{"formula": "Ag2GaBSSe3", "sg": "P1", "case": "ε_biax = -1% in the (001) plane", "xc": "DFT (r2SCAN)", "calculated smallest valence-to-conduction band gap at the same k-point [eV]": 1.641}
{"formula": "Na3Sr3P2Sb", "sg": "P-62m", "xc": "evGW0@r2SCAN", "calculated smallest valence-to-conduction band gap at the same k-point [eV]": 2.025}
{"formula": "bismuth antimonate", "sg": "I41/a", "case": "at the lattice parameters of BiVO4", "xc": "hybrid DFT (HSE06)", "calculated smallest valence-to-conduction band gap at the same k-point [eV]": 3.833}
{"formula": "BeS", "sg": "P-3m1", "xc": "HSE03", "calculated smallest valence-to-conduction band gap at the same k-point [eV]": 5.531}
{"formula": "Hg3ZnSTe3", "sg": "R3m", "case": "-1.2% biaxial strain in the (11-20) plane", "xc": "DFT (PBEsol)", "remark": "doubtful: the gap is so narrow that the bands may be crossed or inverted", "calculated smallest valence-to-conduction band gap at the same k-point [eV]": 0.032}
{"formula": "B-tantala", "case": "ε_biax = -0.5% in the (001) plane", "xc": "DFT (r2SCAN)", "calculated smallest valence-to-conduction band gap at the same k-point [eV]": 3.892, "experiment": "unstrained Ta2O5 (Amm2): band gap = 4.0 eV (powder, diffuse reflectance)"}
{"formula": "anatase (titanium dioxide)", "case": "ε_biax = +1.6% in the (001) plane", "xc": "hybrid DFT (HSE06)", "calculated smallest valence-to-conduction band gap at the same k-point [eV]": 3.812, "experiment": "unstrained TiO2 (anatase, I41/amd): smallest direct gap = 3.98 eV (experiment quoted from earlier work)"}
{"formula": "zinc selenide", "sg": "R3m", "xc": "hybrid DFT (HSE06)", "calculated smallest valence-to-conduction band gap at the same k-point [eV]": 2.475, "experiment": "ZnSe (sphalerite, F-43m): band gap = 2.58 eV (at Γ)"}
{"formula": "Sn2Ge3S2Te3", "sg": "Cm", "case": "ε_[100] = +1%, uniaxial", "xc": "DD-r2SCANH", "calculated smallest valence-to-conduction band gap at the same k-point [eV]": 0.858}
{"formula": "thortveitite-type indium germanate", "case": "+3.6% [100]/[010] shear strain", "xc": "DD-RSH-CAM", "calculated smallest valence-to-conduction band gap at the same k-point [eV]": 5.643, "experiment": "unstrained In2Ge2O7 (C2/m): band gap = 4.43 eV"}
{"formula": "CsTiO6Cl", "sg": "P312", "case": "ε_biax = +2.4% in the (0001) plane", "xc": "B1WC", "calculated smallest valence-to-conduction band gap at the same k-point [eV]": 2.700}
{"formula": "Be2Si2P3Sb", "sg": "C2", "xc": "hybrid DFT (HSE06)", "calculated smallest valence-to-conduction band gap at the same k-point [eV]": 1.453, "harmonic average of the effective mass of holes over crystal directions [m_0]": 0.304, "shear modulus (VRH average) [GPa]": 67.22, "polycrystalline Young's modulus (Hill) [GPa]": 161.2, "ν (Hill average)": 0.199, "isotropic aggregate V_P [km/s]": 7.383}